crystal & symmetry & case & functional & volume [Å³/atom] & lab value \\
\hline
BaPdZn$_{2}$ & #160 & - & HISS & 25 & - \\
Hf2GeN4 & I-42d & -2.4% uniaxial strain along [001] & hybrid DFT (HSE06) & 13 & - \\
post-perovskite MgGeO$_{3}$ & - & - & hybrid DFT (HSE06) & 9 & MgGeO3 (C2/c): volume 10.88 Å³/atom (293 K, diffraction) \\
MgPbSe$_{2}$ & #31 & - & DFT (r2SCAN) & 27 & - \\
B$_{3}$N$_{2}$P & #44 & -0.5% isotropic strain within the (100) plane & SCAN+rVV10 & 8 & - \\
CaSn$_{2}$Te$_{3}$ & #164 & - & PET-OMat-S (machine-learned potential) & 33 & - \\
MgLa$_{2}$Zn$_{3}$Al$_{4}$ & #115 & - & hybrid DFT (HSE06) & 21 & - \\
Nb$_{3}$CoMo$_{4}$ & #123 & - & HISS & 16 & - \\
MgY3O & Pm-3m & - & MACE-MPA-0 (machine-learned potential) & 23 & - \\
Sr$_{3}$OTe$_{2}$ & #164 & - & TM & 29 & - \\
CdHfN$_{2}$ & #166 & -1.6% isotropic strain within the (0001) plane & SCAN+rVV10 & 12 & - \\
zinc-blende CdTe & #216 & - & AM05 & 35 & volume 34.01 Å³/atom (diffraction) \\
Cu$_{2}$SiS$_{3}$ & #44 & - & DFT (r2SCAN) & 17 & - \\
Hf$_{3}$BC$_{3}$ & #123 & - & BLYP & 12 & - \\
Rb$_{3}$AgI$_{2}$ & #71 & - & HSE03 & 52 & - \\
LiLaAg$_{2}$P$_{2}$ & #164 & - & DFT-PBEsol & 18 & - \\